Calculated properties

Compound  Symmetry  experiment  Theory  Mean atomic volume [Å³/atom]
Ge₂SiC  Cm  -  DFT-r2SCAN  16
wurtzite aluminum antimonide  -  AlSb (F-43m): volume 28.86 Å³/atom (diffraction)  PBE+D3  30